Simulation summary

wurtzite AlN (P63mc), with the lattice vectors of GaN
functional: PET-MAD-S 1.6+D3(BJ) (machine-learned potential)
Hill shear modulus: 121.3 GPa
Young's modulus (Voigt–Reuss–Hill average): 283.7 GPa
stiffness matrix element C11: 324.6 GPa
stiffness matrix element C12: 70.84 GPa
stiffness matrix element C13: 46.81 GPa
stiffness matrix element C33: 311.1 GPa
measured: unstrained AlN (P63mc): shear modulus = 130 GPa (polycrystal, ultrasonic), Young's modulus = 350 GPa (typical value), C12 = 149 GPa; unstrained AlN (wurtzite, P63mc): C11 = 410 GPa (300 K), C13 = 99 GPa (298 K), C33 = 395 GPa

HgPbTe2 (R3m), +2.4% biaxial strain parallel to (0001)
functional: PBE+D3(BJ)
calculated Eg^dir: 0.651 eV

SnMg4SiO8 (F-43m)
functional: r2SCAN meta-GGA
calculated Eg^dir: 3.974 eV

Cd2Zn2SeSTe2 (P3m1)
functional: GGA-PBEsol
heat of formation: -0.51 eV/atom